{"compound": "Ba2STe", "space_group": "R-3m", "method": "DFT-r2SCAN", "remark": "without LO-TO splitting", "highest optical phonon frequency at Γ [cm^-1]": 172}
{"compound": "RuNi2Al2Ge", "space_group": "I4/mmm", "method": "DFT (LDA)", "remark": "doubtful: it includes the strain energy of another functional's geometry", "formation energy [eV/atom]": -0.5}
{"compound": "Sn5S2Se2Te", "space_group": "R3m", "method": "PET-MAD-S 1.6 (machine-learned potential)", "remark": "without LO-TO splitting", "highest optical phonon frequency at Γ [cm^-1]": 228}
{"compound": "Ti2VMo2", "space_group": "R-3m", "method": "HISS", "volume [Å³ per atom]": 15}
{"compound": "Ag4TiTe3S", "space_group": "Cm", "method": "DFT-r2SCAN", "volume [Å³ per atom]": 27}
{"compound": "Zr4MgSiC2", "space_group": "P-6m2", "method": "DFT (LDA)", "remark": "doubtful: it includes the strain energy of another functional's geometry", "formation energy [eV/atom]": -0.7}
{"compound": "In2ZrF6", "space_group": "P-3m1", "system": "-3.6% biaxial strain in (0001), no Poisson relaxation", "method": "DFT-HSE06", "calculated band gap E_g [eV]": 4.0}
{"compound": "Zr2Co", "space_group": "I4/mcm", "method": "DFT-r2SCAN", "density of states within about 0.4 eV of the Fermi energy [states/eV per atom]": 1.023}
{"compound": "ScBi2SbS6", "space_group": "P1", "system": "-1.2% uniaxial strain along [001]", "method": "DFT-r2SCAN", "volume [Å³ per atom]": 26}
{"compound": "FeIr2Al3", "space_group": "P4/mmm", "method": "DFT-PBEsol", "volume [Å³ per atom]": 13}
{"compound": "In2Al3N5", "space_group": "R-3m", "system": "2.5 GPa", "method": "DFT-r2SCAN", "wavenumber of the lowest-lying optical phonon at the Brillouin zone centre (negative if imaginary) [cm^-1]": 93.34, "average κ_L at 300 K [W/(m·K)]": 13.21, "κ_ph(300 K) perpendicular to the c axis [W/(m·K)]": 14.65, "κ_L along the c axis at 300 K [W/(m·K)]": 10.32, "average κ_L at 300 K (isotopically pure) [W/(m·K)]": 13.23}
{"compound": "AgCd2AlS4", "space_group": "I-42m", "method": "DFT-PBEsol", "Hill-averaged shear modulus G_H [GPa]": 19.33, "E_VRH [GPa]": 52.90, "elastic stiffness constant C11 [GPa]": 83.73, "elastic stiffness constant C12 [GPa]": 59.60, "elastic stiffness constant C13 [GPa]": 59.14}
{"compound": "rutile SnO2", "space_group": "P4_2/mnm", "system": "ε_biax = +1.5% in the (100) plane", "method": "ωB97X", "calculated smallest direct gap [eV]": 7.626, "observed": "SnO2 (P42/mnm): band gap = 3.6 eV (n-type)"}
{"compound": "BaPdAgSnGe", "space_group": "Imm2", "method": "DFT-PBEsol", "density ρ [g cm⁻³]": 7.786, "nearest-neighbor distance averaged over all atoms [Å]": 2.788, "cell length a [Å]": 4.658, "b-axis length [Å]": 4.664, "unit-cell edge length c [Å]": 10.66, "mean bond length between the Pd site and its 4 nearest neighbours [Å]": 2.658}
{"compound": "CaO", "space_group": "P63mc", "method": "DFT-PBEsol", "remark": "without LO-TO splitting", "highest optical phonon frequency at Γ [cm^-1]": 518, "observed": "CaO (Fm-3m): highest zone-centre phonon = 295 cm⁻¹ (infrared dielectric response)"}
{"compound": "Fr2MoAuI6", "space_group": "Fm-3m", "method": "DFT-PBEsol", "calculated band gap E_g [eV]": 0.0}